Calculations on Cs2LiMnI6 (space group P-3m1) with optB86b-vdW yield an electronic DOS in a window of about ±0.2 eV centered on the Fermi energy of 0.299 states/eV per atom, a spin polarization near EF of 99.92 % and a max. atomic spin moment ms of 3.858 Bohr magnetons. Calculations on Nb3Mo3PbGe (space group R3) (uniaxial [0001] strain of +3%) with r2SCAN meta-GGA yield an electronic DOS in a window of about ±0.2 eV centered on the Fermi energy of 0.423 states/eV per atom, a ΔE vs. the undeformed cell of 9.757 meV atom⁻¹ and a uniaxial stress (tension positive) of 6.065 GPa. With DFT (PBEsol), we obtain for Cu2O (red copper oxide) (space group Imma) (+1% biaxial strain parallel to (010)) an electronic DOS in a window of about ±0.2 eV centered on the Fermi energy of 0.150 states/eV per atom, a ΔE vs. the undeformed cell of 0.391 meV atom⁻¹ and a mean biaxial stress (tension positive) of 0.785 GPa. Calculations on HfWSe4 (space group P2/m) (+0.75% biaxial strain parallel to (001)) with HSE06 hybrid DFT yield an electronic DOS in a window of about ±0.2 eV centered on the Fermi energy of 0.437 states/eV per atom. With SG4, we obtain for AlB4NSb4 (space group R3m) (at 5 GPa) (remark: doubtful: it relaxed to a cell whose proportions differ from the given one's by over 8%) an electronic DOS in a window of about ±0.2 eV centered on the Fermi energy of 0.333 states/eV per atom. With DFT (PBEsol), we obtain for Fe3Sn2 (space group R-3m) (-3% biaxial strain parallel to (0001)) an electronic DOS in a window of about ±0.2 eV centered on the Fermi energy of 0.628 states/eV per atom, a spin polarization near EF of 3.72 %, a max. atomic spin moment ms of 1.993 Bohr magnetons and a mean biaxial stress (tension positive) of -11.00 GPa. In experiments on unstrained Fe3Sn2 (R-3m), the ordered moment is 2.1 μB (single crystal, for Fe, 5 K, saturation magnetization per Fe). Calculations on Zr4RuAlC2 (space group P-6m2) with WC yield an electronic DOS in a window of about ±0.2 eV centered on the Fermi energy of 0.623 states/eV per atom. Calculations on CrPt4Cu3 (space group I4/mmm) with DFT (PBEsol) yield an electronic DOS in a window of about ±0.2 eV centered on the Fermi energy of 0.648 states/eV per atom, a spin polarization near EF of 27.21 % and a max. atomic spin moment ms of 2.400 Bohr magnetons.